Simulation summary

## cubic niobium mononitride
r2SCAN results
ρ: 8.276 g/cc
mean distance to the closest neighbouring atom: 2.205 Å
cell parameter a: 4.411 Å
minimum distance from Nb to any other atom: 2.205 Å
experiment: density = 8.47 g/cm³ (δ, cubic, B1 (rock-salt), calculated from X-ray lattice constants), a = 4.392 Å (NaCl type)

## ScAlN2 (P4/mmm)
PBE results
ρ: 4.066 g/cc
mean distance to the closest neighbouring atom: 2.166 Å
cell parameter a: 3.063 Å
unit-cell parameter c: 4.351 Å
average distance from the Al site to its 6 nearest neighbors: 2.169 Å

## VNF (No. 65)
PBEsol results
remark: not the ground state
ρ: 4.448 g/cc
mean distance to the closest neighbouring atom: 1.917 Å
cell parameter a: 6.267 Å
cell parameter along the b axis: 6.962 Å
unit-cell parameter c: 2.873 Å
average distance from the V site to its 6 nearest neighbors: 1.966 Å

## LiGaO$_2$ (lithium gallium oxide) (No. 194)
LDA results
ρ: 4.295 g/cc
mean distance to the closest neighbouring atom: 1.805 Å
cell parameter a: 2.963 Å
unit-cell parameter c: 11.05 Å
average distance from the Li site to its 2 nearest neighbors: 1.743 Å
experiment: LiGaO2 (phase not stated): density = 4187 kg/m³ (single crystal, orthorhombic 2mm)

## rhombohedral antimony(III) selenide
PBE+D3(BJ) results
ρ: 6.090 g/cc
mean distance to the closest neighbouring atom: 2.835 Å
cell parameter a: 4.022 Å
unit-cell parameter c: 28.05 Å
mean distance between the Se site and its first-shell neighbors: 2.887 Å
experiment: Sb2Se3 (Pnma): density = 5.81 g/cm³ (300 K); Sb2Se3 (R-3m): a = 4.02 Å (film, 15 nm, RHEED)

## HgZnS$_2$ (No. 156)
PBEsol results
ρ: 6.172 g/cc
mean distance to the closest neighbouring atom: 2.378 Å
cell parameter a: 3.948 Å
unit-cell parameter c: 6.578 Å
average distance from the S site to its 4 nearest neighbors: 2.440 Å

## Ni (nickel)
PBE results
ρ: 8.962 g/cc
mean distance to the closest neighbouring atom: 2.487 Å
cell parameter a: 3.517 Å
average distance from the Ni site to its 12 nearest neighbors: 2.487 Å
experiment: density = 8.9 g/cm³ (fibre), a = 3.52 Å

## SrMgNb$_2$O$_6$ (No. 123)
LDA results
ρ: 5.249 g/cc
mean distance to the closest neighbouring atom: 2.146 Å
cell parameter a: 5.604 Å
unit-cell parameter c: 3.966 Å
average distance from the Mg site to its 12 nearest neighbors: 2.803 Å